PET-OMAD-S (machine-learned potential) run on ZnInGe3 (Cm) finished: E_form = 0.14 eV/atom
r2SCAN meta-GGA run on Pb2GeSiO8 (C2/m) finished: E_form = -1.49 eV/atom
DFT (PBEsol) run on SrAlB2O6 (R-3) finished: E_form = -2.60 eV/atom
DFT (PBEsol) run on Ta2Sn (I4/mmm) finished: E_form = -0.06 eV/atom
TM run on hexagonal delafossite YCuO2 finished: E_form = -2.38 eV/atom
r2SCAN meta-GGA run on Hg3ZnS3Te (Pm) finished: E_form = -0.35 eV/atom
PET-OMAD-S (machine-learned potential) run on Y2GaAl (P4/mmm) finished: E_form = -0.54 eV/atom
DFT (PBEsol) run on InGa3P2Sb2 (C2) finished: E_form = -0.20 eV/atom
DFT-LDA run on Ga3Al2AsSb4 (Imm2) (remark: doubtful: it includes the strain energy of another functional's geometry) finished: E_form = -0.16 eV/atom
HSE06 hybrid DFT run on ScRuGe (P-62m) (remark: doubtful: it includes the strain energy of another functional's geometry) finished: E_form = -0.96 eV/atom
SevenNet-0 (machine-learned potential) run on ScSbSe (P4/nmm) finished: E_form = -1.13 eV/atom
HSE06 hybrid DFT run on RuRh4Ga5 (P4/mmm) finished: E_form = -0.87 eV/atom
RPA@r²SCAN run on TiTaCr4 (F-43m) finished: E_form = -0.13 eV/atom
r²SCAN-L run on RuGe2 (I4/mcm) finished: E_form = -0.07 eV/atom
DFT (PBEsol) run on Sc4InN5 (I4/m) finished: E_form = -1.59 eV/atom
r2SCAN meta-GGA run on Ga5Al3N7P (P3m1) finished: E_form = -0.80 eV/atom
RPA@r²SCAN run on PdCuPO (P4/nmm) finished: E_form = -0.24 eV/atom
HSE06 hybrid DFT run on FePt (P4/nmm) (remark: doubtful: it relaxed to a cell whose proportions differ from the given one's by over 8%) finished: E_form = -0.38 eV/atom [expt.: FePt (P4/mmm): formation enthalpy = -46 kJ/mol (high-temperature direct synthesis calorimetry)]
AM05 run on WTiSn2S8 (C2/m) (remark: doubtful: it includes the strain energy of another functional's geometry) finished: E_form = -0.55 eV/atom
r²SCAN+SOC run on CuIn3As2S2 (P-4m2) finished: E_form = -0.50 eV/atom
DFT (PBEsol) run on MgCd2Zn5S8 (P3m1) finished: E_form = -0.83 eV/atom
r²SCAN+SOC run on Nb4CN3 (P2/m) finished: E_form = -1.15 eV/atom
AM05 run on NiCu (Pmma) (remark: doubtful: it includes the strain energy of another functional's geometry) finished: E_form = 0.05 eV/atom
HSE06 hybrid DFT run on stannite-type Cu2ZnSiTe4 (remark: doubtful: it includes the strain energy of another functional's geometry) finished: E_form = -0.31 eV/atom
r2SCAN meta-GGA run on BaMgAg2V2O8 (P-3) finished: E_form = -2.35 eV/atom
DFT (PBEsol) run on ScMoN3 (Pmc21) finished: E_form = -0.87 eV/atom
DFT (PBEsol) run on CuBSSe (I212121) finished: E_form = -0.27 eV/atom
DFT-LDA run on HfZr3O (Pm-3m) (remark: doubtful: it includes the strain energy of another functional's geometry) finished: E_form = -1.26 eV/atom
SCAN+rVV10 run on PtTeF2 (P21/m) (remark: doubtful: it includes the strain energy of another functional's geometry) finished: E_form = -1.30 eV/atom
r²SCAN+SOC run on Nb3C2 (P4/mbm) finished: E_form = -0.29 eV/atom
r2SCAN meta-GGA run on Mg2Cd2Se3S (Pmm2) finished: E_form = -1.08 eV/atom
MACE-MPA-0 (machine-learned potential) run on CaCuAl6 (P4/mmm) finished: E_form = -0.20 eV/atom